Simulation summary

Crystal; Symmetry; Case; Functional; Remark; Mean atomic volume [A^3/atom]; measured
NbW2Mo2Si10; Fmmm; +0.8% (100) biaxial strain; PET-OMAD-S (machine-learned potential); -; 13.7; -
MnSn2; Fddd; -; DFT-PBE; not the ground state; 20.0; MnSn2 (I4/mcm): volume 19.94 Å³/atom (157 K, diffraction)
SrZn3O4; R-3m; -; rigid-ion Morse (force field); -; 10.7; -
LuBiAl2O6; Fm-3m; at 3 GPa; DFT-r2SCAN; -; 10.0; -
ordered WS1.5Se0.5; P-6m2; ordering with P-6m2 symmetry, 20% of pairs unlike; GFN1-xTB (tight binding); doubtful: it relaxed to a cell whose proportions differ from the given one's by over 8%; 17.4; -
Y4Ni13C4; Cmmm; -; DFT-PBE; -; 12.9; -
WRu2; P-3m1; -; DFT-r2SCAN; -; 14.6; -
Ti3SiC4; P-43m; -; DFT-PBEsol; -; 12.2; -
CuMnSb; I-4m2; -1% [110] uniaxial strain; DFT-PBE; -; 18.8; -
Ta4WC5; R-3m; -; DFT-PBEsol; -; 10.8; -
TaP; I41md; -; DFT-r2SCAN; -; 15.8; -
TaPt3S2Se6; Pm; -1% (010) biaxial strain; PBE+D3(BJ); -; 20.0; -
ordered Ge0.5Sn0.5N; R-3m; at 2.5 GPa; DFT (LDA); -; 12.3; -
wurtzite GaAs; P63mc; -; DFT-r2SCAN; -; 22.9; GaAs (F-43m): volume 22.59 Å³/atom (diffraction)
Cd2AsCl; R-3m; -; PET-OMat-S (machine-learned potential); -; 24.7; -
InGa4AlN6; P3m1; -; DFT-PBEsol; -; 11.9; -
L12 TiZn3; Pm-3m; -; DFT-PBE; -; 15.1; volume 15.20 Å³/atom (diffraction)
ordered Au2Ge1.5Si1.5; P-6m2; -; SevenNet-l3i5 (machine-learned potential); -; 19.7; -
2H-CuScO2; P63/mmc; -; rigid-ion Morse (force field); -; 12.7; volume 12.79 Å³/atom (300 K, diffraction)
sphalerite (ZnS); -; +1% [110] uniaxial strain; Stillinger-Weber (force field); -; 19.8; unstrained ZnS (F-43m): volume 20.51 Å³/atom (diffraction)
AuCu5Sn6; P-3m1; -1.5% [0001] uniaxial strain; DFT-PBEsol; -; 18.8; -
BaAl2ZrO6; I-42m; -; rSCAN; -; 10.8; -
P2MnFeO6; R3m; -; DFT-PBEsol; -; 14.0; -
ordered Al0.8Ga0.2P0.8Sb0.2; Cm; -3% (001) biaxial strain; PET-OMAD-S (machine-learned potential); -; 21.1; -